{"compound": "triclinic Pb5SnS3Se3", "space_group": "P1, no. 1", "system": "S-site P (next to 5 Pb and 1 Sn), site fraction 1/6", "method": "MACE-MPA-0 (machine-learned potential)", "energy of substitution [eV]": 1.48}
{"compound": "tetragonal MoGeSi", "space_group": "I4mm, no. 107", "method": "rev-vdW-DF2", "density of states within about 0.4 eV of the Fermi energy [states/eV per atom]": 0.177}
{"compound": "hexagonal GaTe", "space_group": "P6_3/mmc, no. 194", "system": "2D form, 1-layer-thick film", "method": "PBE+D3(BJ)", "computed lowest direct bandgap [eV]": 1.959, "measured": "GaTe (P63/mmc): smallest direct gap 1.45 eV (film, optical transmission)"}
{"compound": "SrMgHf2O6", "space_group": "I-42m", "method": "PBEsol", "harmonic average of the effective mass of holes over crystal directions [m₀]": 1.069}
{"compound": "orthorhombic La2AuAgAl6", "space_group": "Cmm2, no. 35", "system": "Al-site In (next to 1 Ag and 4 Al), site fraction 1/18", "method": "RPBE", "remark": "doubtful: it includes the strain energy of another functional's geometry", "energy of substitution [eV]": 0.43}
{"compound": "Hf2ZrS6", "system": "neutral Zr vacancy in a sheet, 36-atom cell", "method": "HSEsol", "computed widest band gap in the vicinity of the Fermi level [eV]": 1.958, "computed energy separation between the highest filled and lowest empty states [eV]": 1.958}
{"compound": "orthorhombic ordered NiGe0.5Si0.5", "space_group": "Pmn2_1, no. 31", "system": "(100) surface, film thickness 10.2 Å", "method": "PBE", "work function φ [eV]": 4.68}
{"compound": "TiWMo2Al12", "space_group": "P-1", "method": "PBEsol", "remark": "doubtful: it includes the strain energy of another functional's geometry", "formation energy from the elements [eV per atom]": -0.29}
{"compound": "demicheleite-(I) (BiSI)", "system": "S-site P, site fraction 1/8", "method": "PBE+D3", "total spin magnetic moment of the cell [μB]": 0.998, "highest spin magnetic moment among all atomic sites [μB]": 0.254}
{"compound": "B1 CaO", "system": "(001) surface, film thickness 11.9 Å", "method": "HSE06@PBE", "computed VBM–CBM gap [eV]": 4.33, "measured": "bulk CaO (NaCl type, Fm-3m): band gap 7.0 eV (approximate value)"}
{"compound": "rhombohedral Mo3CP2", "space_group": "R32, no. 155", "system": "C-site O, site fraction 1/4", "method": "r2SCAN", "density of states within about 0.4 eV of the Fermi energy [states/eV per atom]": 0.522}
{"compound": "polar orthorhombic HfO2", "space_group": "Pca2_1, no. 29", "system": "(100) surface, film thickness 10.4 Å", "method": "r2SCAN", "remark": "doubtful: it includes the strain energy of another functional's geometry", "surface formation energy [J/m2]": 1.58}
{"compound": "orthorhombic ordered Sn0.5Ge0.5N", "space_group": "Ima2, no. 46", "method": "PBEsol", "volume [Å3/atom]": 13.8}
{"compound": "orthorhombic Fe4Co6MnNi5", "space_group": "Fmmm, no. 69", "method": "PET-OMat-S (machine-learned potential)", "bulk modulus B_0 [GPa]": 150}
{"compound": "β-GaS", "space_group": "P63/mmc", "method": "HSE06", "computed VBM–CBM gap [eV]": 2.29, "measured": "band gap 2.59 eV (beta polytype, hexagonal, 77 K)"}
{"compound": "orthorhombic TiMo", "space_group": "Cmmm, no. 65", "method": "PBE", "a [Å]": 3.174, "unit-cell edge length b [Å]": 4.667, "cell length c [Å]": 4.305, "ρ [g/cm3]": 7.489, "mean nearest-neighbour distance [Å]": 2.674, "minimum nearest-neighbour distance [Å]": 2.674}